1. Mg5ZnS2Te4 [P3m1], (0001) biaxial strain, ε = -1.2%: PBEsol mean atomic volume 28 Å³/atom
2. TiTaAlC [P63mc]: HSE06 mean atomic volume 14 Å³/atom
3. Hf4RuAl [I422]: PET-OMat-S (machine-learned potential) mean atomic volume 20 Å³/atom
4. La3PSeS [C2]: PBEsol mean atomic volume 26 Å³/atom
5. Hf4GeC2S [P-6m2]: rMS-RPBEl mean atomic volume 15 Å³/atom
6. SrFe2O6 [P-31m]: LDA+U (remark: not the ground state) mean atomic volume 12 Å³/atom
7. YHTeSe [Pm]: r2SCAN+D3(BJ) mean atomic volume 27 Å³/atom
8. Sr2IrCd [Cm]: optB88-vdW mean atomic volume 35 Å³/atom
9. K2OsO2Br3Cl [Fmm2]: r2SCAN+D3(BJ)-ATM mean atomic volume 26 Å³/atom
10. ordered KLiSe0.5Te0.5 [P4mm]: r²SCAN mean atomic volume 27 Å³/atom
11. La2Ru4ZnGe3 [P-4m2]: MACE-MPA-0 (machine-learned potential) mean atomic volume 19 Å³/atom
12. V6NiPt [Pm-3]: r²SCAN mean atomic volume 13 Å³/atom
13. Cu3Au-type Ni3Sn, +0.8% strain applied along the [001] axis: r²SCAN mean atomic volume 13 Å³/atom; vs experimental value: unstrained Ni3Sn (Pm-3m): volume 13.03 Å³/atom (diffraction)
14. Rb2Sc2F4Br3Cl [I4mm], (001) biaxial strain, ε = -4.5%: PBEsol mean atomic volume 23 Å³/atom
15. HfCr5Ga2 [P-4m2]: r²SCAN mean atomic volume 13 Å³/atom
16. Ba2YPdO6 [Fm-3m]: r²SCAN mean atomic volume 15 Å³/atom